First-principles data

compound	symmetry	case	method	result	expt.
(010)-oriented ordered Hf0.5Zr0.5O2 surface	No. 11	7.2 Å film	PBE0@PBE	calculated lowest direct bandgap 6.370 eV	-
ordered Cd0.5Hg0.5S0.5Se0.5	No. 156	-	Stillinger-Weber (force field)	second-order elastic constant C44 25.76 GPa; ν_H 0.287; polycrystalline longitudinal sound velocity 3.782 km s⁻¹; isotropic aggregate V_S 2.066 km s⁻¹; Debye characteristic temperature from elastic data 230.2 K	-
Ag4BrCl3	P-43m	-	GFN1-xTB (tight binding)	electron band mass 0.86 m0	-
ZrWSi	Ima2	(010) surface, 12.5 Å film	PBEsol	work function 3.47 eV	-
rhombohedral lithium niobate	No. 161	-	r2SCAN	G_VRH 66.88 GPa; Hill-averaged Young's modulus 168.5 GPa; second-order elastic constant C11 206.8 GPa; second-order elastic constant C12 62.14 GPa; second-order elastic constant C13 68.92 GPa; second-order elastic constant C33 240.8 GPa	shear modulus 66.2 GPa (trigonal, single crystal, 293 K, Hill average of single-crystal constants, adiabatic, resonance), Young's modulus 170 GPa, C11 203 GPa (single crystal, constant field), C12 53 GPa (single crystal), C13 72 GPa, C33 245 GPa (single crystal, constant field)
cesium oxide (Cs2O)	No. 166	-	SevenNet-l3i5 (machine-learned potential)	cell volume per atom 39.2 Å^3/atom	volume 33.10 Å³/atom (diffraction)
(001)-oriented AgAsO2 surface	No. 5	12.6 Å film	PBEsol	electron affinity 2.94 eV	-
delta′-dititanium nitride	-	O replacing N (O(N)), 1 in 10	PBE	unit-cell edge length a 4.147 Å; unit cell dimension c 8.852 Å; mean distance between the dopant and its 6 nearest neighbours 2.089 Å; change in average atomic volume -0.166 %	-